HSE06@PBE gives CdAs2O6 [P-31m] (+2.25% uniaxial strain along [0001]) a calculated lowest direct bandgap of 4.247 eV.

Experimentally, Mg2Sn (Fm-3m) has a Debye temperature of 340 K (from elastic constants, from measured elastic constants). DFT (PBEsol) predicts that antifluorite Mg₂Sn has a polycrystalline longitudinal elastic wave velocity vl of 4.768 km s⁻¹, a polycrystalline transverse sound velocity of 2.820 km s⁻¹ and a Debye characteristic temperature from elastic data of 315.8 K.

DFT (PBE) gives GaN₂Y [P-4m2, #115] a hole conductivity effective mass (directional harmonic mean) of 1.462 m_0, a polycrystalline shear modulus in the Voigt-Reuss-Hill approximation of 35.33 GPa, a VRH-averaged elastic modulus E of 96.90 GPa, a c11 of 209.6 GPa and a c12 of 60.07 GPa.

DFT (LDA) predicts that alpha-NiS [P6₃/mmc, #194] has a density of electronic states g(E) within roughly 0.2 eV on either side of the Fermi level of 0.605 states/eV per atom and a mean carrier speed at the Fermi energy of 3.714 10⁵ m/s.

In experiments on CuS2Sb (Pnma), the longitudinal speed of sound is 3.13 km/s (single crystal, ultrasound). DFT (PBE) gives CuS₂Sb [P3m1, #156] a c13 of 46.08 GPa, a c33 of 114.4 GPa, a c44 of 24.46 GPa, a VRH Poisson's ratio of 0.321, a polycrystalline longitudinal elastic wave velocity vl of 4.643 km s⁻¹ and a polycrystalline transverse sound velocity of 2.382 km s⁻¹.

When unstrained H2Ti (Fm-3m) is measured, the resistivity is 71 μΩ cm (polycrystal, 298 K, AC impedance at 10 Hz). DFT (r2SCAN) gives H₂Ti [I4/mmm, #139] (at the lattice parameters of ZrH₂) a phonon-limited basal-plane resistivity at 300 K of 41.08 micro-ohm cm, a c-axis electron-phonon resistivity at 300 K of 39.81 micro-ohm cm, an electron-phonon coupling constant λ of 0.275 and an electronic mean free path ℓ at 300 K of 5.400 nm.

DFT (PBEsol) predicts that Li₂N₂Zr [P-3m1, #164] ((0001) biaxial strain, ε = -1.6%) has a polycrystalline longitudinal elastic wave velocity vl of 8.334 km s⁻¹, a polycrystalline transverse sound velocity of 5.231 km s⁻¹ and a Debye characteristic temperature from elastic data of 802.9 K.

DFT (PBEsol) predicts that ordered Sc₀.₅Al₀.₅N [P-4m2, #115] has a calculated lowest direct bandgap of 2.845 eV.

DFT (PBEsol) predicts that Al₂GaNP₂ [P3m1, #156] (biaxially strained by -2.25% in the (0001) plane, cell otherwise fixed) has a calculated bandgap of 0.0 eV.

DFT (PBEsol) predicts that ordered In₀.₅Ga₀.₅N [R-3m, #166] has a B0 of 199 GPa.

PW91 predicts that ordered Sn₀.₂₅Si₀.₇₅ [P-4m2, #115] has an atomic volume of 24 Å^3/atom.

DFT (PBEsol) predicts that ordered Ta₀.₅Nb₀.₅N [P-3m1, #164] has a softest optical mode frequency at q = 0 (negative if unstable) of 104.4 1/cm, a phonon-limited basal-plane resistivity at 300 K of 19.94 micro-ohm cm, a c-axis electron-phonon resistivity at 300 K of 16.62 micro-ohm cm, an electron-phonon coupling constant λ of 0.191 and an electronic mean free path ℓ at 300 K of 13.93 nm.

When unstrained SrTe (Fm-3m) is measured, the smallest direct gap is 3.6 eV (optical spectroscopy). DFT (LDA) gives NaCl-type SrTe ((110) biaxial strain, ε = -1.2%) a calculated lowest direct bandgap of 2.484 eV.

As measured, unstrained F6NaSb (Fm-3m) has a volume of 17.13 Å³/atom (diffraction). DFT (LDA) predicts that F₆NaSb [Fm-3m, #225] (+3% uniaxial strain parallel to [111]) has an atomic volume of 17 Å^3/atom.

DFT (PBEsol) predicts that CNTi₂ [R-3m, #166] has an enthalpy of formation of -1.5 eV/atom.

DFT (PBEsol) gives ordered BeSe₀.₇₅S₀.₂₅ [P-43m, #215] a B0 of 83 GPa.

DFT (PBEsol) gives half-Heusler NiSiTi (under an applied pressure of 10 GPa) a cell parameter a of 5.420 Å, a ρ of 5.617 g cm⁻³, an average distance from each atom to its closest neighbor of 2.347 Å, a minimum distance from Ti to its nearest neighbors of 2.347 Å, a longest center-to-vertex distance in the Ti coordination polyhedron of 2.347 Å and a relative change in volume ΔV/V0 of -5.097 %.

DFT (r2SCAN) predicts that ordered MoAs₀.₅Sb₀.₅ [P-6m2, #187] has a B0 of 172 GPa.

MACE-MPA-0 (machine-learned potential) gives ordered In₀.₅Ga₀.₅Te [P4/mmm, #123] a c44 of 15.51 GPa, a VRH Poisson's ratio of 0.310, a polycrystalline longitudinal elastic wave velocity vl of 3.287 km s⁻¹, a polycrystalline transverse sound velocity of 1.725 km s⁻¹ and a Debye characteristic temperature from elastic data of 188.1 K.

DFT (PBEsol) gives GeHf₂ [I4/mcm, #140] a density of electronic states g(E) within roughly 0.2 eV on either side of the Fermi level of 0.388 states/eV per atom, a directionally averaged bare plasma frequency of 3.799 eV, an ωp (basal plane) of 2.882 eV, a Drude plasma energy ħω_p along the c axis of 5.166 eV, a ρ0λ averaged over transport directions of 17.80 10⁻¹⁶ Ω m² and a ρλ figure of merit for basal-plane transport of 28.36 10⁻¹⁶ Ω m².

WC gives HfSiC2 [P-4m2] (on the lattice of GeSiC2) a density of electronic states g(E) within roughly 0.2 eV on either side of the Fermi level of 0.078 states/eV per atom.

r2SCAN+D3(BJ)-ATM gives Ge₂Sr [P6/mmm, #191] a calculated bandgap of 0.0 eV.

DFT (PBEsol) gives HgLuSn [F-43m, #216] (remark: without LO-TO splitting) a highest phonon wavenumber at q = 0 (without LO–TO splitting) of 123 1/cm.

Experimentally, O2Sn (P42/mnm) has a band gap of 3.6 eV (n-type). DFT (r2SCAN) predicts that O₂Sn [Cc, #9] has a calculated bandgap of 2.8 eV.